Simulation summary

- Al$_{2}$Ga$_{2}$PSb$_{3}$ (Pm): GGA-PBEsol G$_{VRH}$ 31.19 GPa, isotropic Young's modulus in the Voigt–Reuss–Hill (VRH) scheme 79.18 GPa, Hill-averaged Poisson ratio 0.270, H$_{V}$ (empirical estimate) 4.709 GPa, longitudinal sound velocity v$_{l}$ (polycrystalline) 4.637 km/s, aggregate shear-wave velocity V$_{S}$ 2.605 km/s
- c-In$_{2}$O$_{3}$, -2% (001) biaxial strain: GGA-PBEsol computed energy band gap 1.07 eV [measured: In2O3 (Ia-3): optical gap = 3.75 eV (direct, undoped)]
- AlC (P6$_{3}$/mmc): GGA-PBE average DOS within approximately ±0.2 eV of the Fermi level 0.558 states/eV per atom, average Fermi velocity 5.026 10⁵ m/s
- Al4Sb3P (P-43m): MACE-MPA-0 (machine-learned potential) cell volume per atom 27.2 A^3/atom
- Fe$_{6}$GeSi (P4/mmm): r²SCAN average DOS within approximately ±0.2 eV of the Fermi level 0.447 states/eV per atom, spin polarization near E$_{F}$ 1.73 %, max. atomic spin moment m$_{s}$ 2.663 μB
- Cu6S2HCl (C2): PET-OMat-S (machine-learned potential) ΔH$_{f}$ -0.13 eV per atom
- AgSbS$_{2}$ (Pmmm), +2.4% (001) biaxial strain, out-of-plane dimension fixed: PET-OMat-S (machine-learned potential) strain energy per atom 7.624 meV per atom, average of the two in-plane principal stresses (tension taken as positive) 1.908 GPa
- Zn$_{2}$NaGe$_{2}$ (I4/mmm), -1% strain applied along the [001] axis: MACE-MPA-0 (machine-learned potential) (remark: without LO-TO splitting) highest optical phonon frequency at Γ 230 1/cm
- Ga2CS (P3m1), +3% biaxial strain in the (0001) plane: GGA-PBE (remark: doubtful) cell parameter a 3.642 Å, mean nearest-neighbour distance 2.131 Å, shortest S–neighbor distance in the first coordination shell 2.406 Å, first-shell S bond distance (max.) 2.406 Å
- GeBi2Te4, sheet: GGA-PBEsol lowest ω$_{opt}$(Γ) (< 0 if imaginary) 29.43 1/cm
- HfNbTi2O8 (Cmm2), +1% uniaxial strain along [100]: GGA-PBEsol first-shell O bond distance (max.) 2.072 Å, average transverse strain -0.147 %
- HfTiN2 (C2/m): r²SCAN ΔH$_{f}$ -1.98 eV per atom
- cubic TiPbO$_{3}$: LDA ΔH$_{f}$ -2.67 eV per atom [measured: TiPbO3 (macedonite, P4mm): formation enthalpy = -1198.7 kJ/mol (298.15 K)]
- marcasite-type RuSb$_{2}$ (Pnnm), +1.5% (100) biaxial strain: PET-OMat-S (machine-learned potential) cell volume per atom 22.2 A^3/atom [measured: unstrained RuSb2 (Pnnm): volume = 21.05 Å³/atom (diffraction)]
- NbTaLa$_{2}$O$_{8}$ (P2): MACE-MPA-0+D3(BJ) (machine-learned potential) (remark: without LO-TO splitting) highest optical phonon frequency at Γ 755 1/cm
- CeB$_{6}$ (Pm-3m): GGA-PBEsol lowest ω$_{opt}$(Γ) (< 0 if imaginary) 178.0 1/cm
- CuMg$_{3}$O$_{4}$ (Pm-3m), +1% (001) biaxial strain: LDA (VWN) average DOS within approximately ±0.2 eV of the Fermi level 0.171 states/eV per atom
- α-MnTe: GGA-PBE cell parameter a 4.100 Å, lattice parameter c 6.446 Å, density 6.462 g/cc, mean nearest-neighbour distance 2.863 Å, shortest Mn–neighbor distance in the first coordination shell 2.863 Å, first-shell Mn bond distance (max.) 3.223 Å [measured: a = 4.146, c = 6.709 Å (NiAs type (B8), X-ray diffraction), density = 6 g/cm³ (hexagonal, 298 K)]
- TiBaO$_{2}$Te (I4mm): r²SCAN average DOS within approximately ±0.2 eV of the Fermi level 0.278 states/eV per atom
- MoWO$_{6}$ (Amm2), -1.5% strain applied along the [010] axis: LDA electron effective mass m* 0.34 m_e
- InP, -1.5% strain applied along the [110] axis: HSE06@PBE computed energy band gap 1.29 eV [measured: unstrained InP (sphalerite, F-43m): band gap = 1.3 eV]
- Fe2CoNi (P4/mmm), -2.25% uniaxial strain along [100], other dimensions held: GGA-PBE N(E$_{F}$) 1.173 states/eV per atom, average Fermi velocity 2.886 10⁵ m/s, spin polarization near E$_{F}$ -23.96 %, max. atomic spin moment m$_{s}$ 2.471 μB
- hcp Cd (P6$_{3}$/mmc), 3 GPa: GGA-PBEsol cell volume per atom 20.2 A^3/atom [measured: Cd (P63/mmc) at ambient pressure: volume = 21.59 Å³/atom (diffraction)]
- trigonal In4TeSeS2 (P3m1, trigonal), under biaxial strain of +1.5% in the (0001) plane: PBE+D3(BJ) strain energy per atom 2.806 meV per atom, average of the two in-plane principal stresses (tension taken as positive) 1.000 GPa